When Ba6CoIn2Ta3O18 (R-3m) is calculated with HSE, the theoretical energy band gap is 4.8 eV. We ran r2SCAN+rVV10, from the Fermi surface on Bi2SbTe (R-3m) and found that its average plasma frequency ω_p is 8.48 eV. We ran r2SCAN with the coupling to phonons on MoZrGe (Cmce) and found that its electronic specific heat coefficient γ calculated with r2SCAN is 7.37 mJ/(mol K²). When GaAl4Sb5 (R3m) is calculated with r2SCAN+rVV10, the V/N is 29 Å³/atom. When a (10-13)-oriented GaInPtCa2As3 surface (P-6m2) is calculated with r2SCAN+rVV10, the γ_surf is 0.9 J m⁻². When chalcopyrite MgSiP2 (I-42d) (temperature: 300) is calculated with Boltzmann equation in r2SCAN, the r2SCAN direction-averaged lattice thermal conductivity κ_L at 300 K is 26.5 W/m-K, the lowest directional κ_L at 300 K (r2SCAN, phonon BTE) is 26.11 W/m-K, the κ_ph anisotropy ratio (max/min, 300 K, r2SCAN-BTE) is 1.02, the average relative linewidth ⟨Γ/ω⟩ at 300 K from the r2SCAN phonon Boltzmann equation is 0.58 % and the Wigner coherence term as a fraction of the total lattice thermal conductivity at 300 K (r2SCAN, Boltzmann transport) is 0.85 %. When V2Ti2CrO8 (P1) is calculated with r2SCAN+U, the total magnetic moment per atom is 0.0 μ_B/atom. When Ag2Hg (Immm) is calculated with r²SCAN, the V/N is 19 Å³/atom. When NaScTi2O6 (R3) is calculated with PBE0, the theoretical energy band gap is 6.0 eV. We ran r²SCAN on a (331)-oriented BeLiSb surface (F-43m) and found that its γ_surf is 0.8 J m⁻². When Al3CuNiGe (R3m) is calculated with r²SCAN, the theoretical energy band gap is 0.0 eV. When Si(SeO3)2 (P42/m) is calculated with the Bethe-Salpeter equation (on r2SCAN's bands), the Bethe-Salpeter binding energy E_b of the first singlet exciton is 2.498 eV, the energy offset ΔE of the lowest optically bright exciton from the lowest singlet state is 0.000 meV, the E(first non-dark singlet) − E(S_1) is 0.000 meV, the first bright exciton's total oscillator strength is 0.48 per nm³, the first bright exciton's oscillator strength in its most strongly absorbed polarisation is 1.4 per nm³ and the singlet–triplet energy gap ΔE_ST is 647.0 meV. When Ra2BaCoO4(O2) (P-1) is calculated with r2SCAN+U, the maximum on-site magnetic moment is 2.94 μB, the volume magnetization μ_0M is 0.00 T and the energy of the lowest non-ferromagnetic order relative to the ferromagnetic state is -5.5 meV per magnetic atom. When InSbOS2 (Pnma) is calculated with r2SCAN+rVV10, the ΔE_f is -0.8 eV per atom. When Pd2P3S (Pbcn) is calculated with r2SCAN+rVV10, the rigidity modulus is 41 GPa and the modulus of elasticity is 107 GPa. When Mg4P6N12S (I-43m) is calculated with r²SCAN, the mean linear thermal expansion coefficient at 300 K within the full quasi-harmonic approximation (r2SCAN) is 2.7 10⁻⁶/K and the r²SCAN fraction of the positive part of CTE(300 K) compensated by modes with γ_i < 0 is 11 %. We ran HSE on ScRhSe3 (R3c) and found that its theoretical energy band gap is 0.5 eV. We ran r²SCAN on a (110)-oriented Co2LaCaH6 surface (Fm-3m) and found that its work function is 3.2 eV. We ran a learned potential, Reuss's bound at 300 K, on a structure that the potential relaxed and DFT didn't on Mo2RuAl4B2 (Pmmn) and found that its Reuss-averaged bulk modulus B_R at 300 K (ML potential) is 194.8 GPa. When Cu2In3Al (P4/mmm) is calculated with r²SCAN, the total magnetic moment per atom is 0.0 μ_B/atom. When RhTaO4 (I41md) is calculated with r²SCAN, the ρ is 8.58 g/cc, the energy above the lowest-energy combination of other phases is 12 meV/atom and the atomisation energy per atom is 6.31 eV per atom. As measured, Y2Ti2O7 (Fd-3m) has a volume of 11.70 Å³/atom (293 K, diffraction). When Y2Ti2O7 (yttrium dititanate) (P-1) is calculated with r²SCAN, the V/N is 12 Å³/atom. When Cu4Si (P213) is calculated with r2SCAN, for the best-conducting or the mean polarisation (remark: above a zero of ε1 at 0.23 eV that is too damped to count), the energy of the first plasmon for the polarisation of highest conductivity or averaged over polarisations is 16.78 eV. We ran HSE06+D3 on Zn4GaSbTe4 (R3m) and found that its theoretical energy band gap is 1.7 eV. We ran r²SCAN on YMgCN3 (R3m) and found that its electronic contribution to the dielectric constant is 4.57, its frequency of the lowest Γ-point optical mode is 119 cm-1 and its ω_max(Γ) with LO–TO splitting is 2253 cm-1. We ran HSE on spinel magnesium indium sulfide and found that its total magnetic moment per atom is 0.0 μ_B/atom. When Pt6Ca2B (Fm-3m) is calculated with r²SCAN, the electrical resistivity at 300 K is 15 μΩ·cm. When KOCN (potassium cyanate) (R3m) is calculated with HSE, the theoretical E_g^dir is 6.04 eV. When TaTiPbRbS6 (P21/m) is calculated with HSE, the theoretical energy band gap is 1.1 eV. When CuGe2O5 (Pmma) (temperature: 300) is calculated with Boltzmann equation in r2SCAN+rVV10 (remark: without scattering by spins), the orientation-averaged phonon thermal conductivity at 300 K from r²SCAN Boltzmann transport calculations is 11.91 W/m-K, the lowest directional κ_L at 300 K (r2SCAN) is 2.99 W/m-K and the maximum-to-minimum directional phonon thermal conductivity ratio at 300 K from the r²SCAN functional is 9.3. When (SF3)(BF4) (phase not stated) is measured, the formation enthalpy is -2025 kJ/mol, or -2.332 eV/atom (298 K). When (SF3)(BF4) (trifluorosulfonium tetrafluoroborate) (I-4) is calculated with HSE06+D3, the ΔE_f is -2.3 eV per atom. When PHF4 (tetrafluorophosphorane) (Cmcm) is calculated with the Bethe-Salpeter equation for an X-ray absorption spectrum (on r2SCAN's bands), the BSE absorption cross-section at the first P K-edge peak is 0.57 Mb.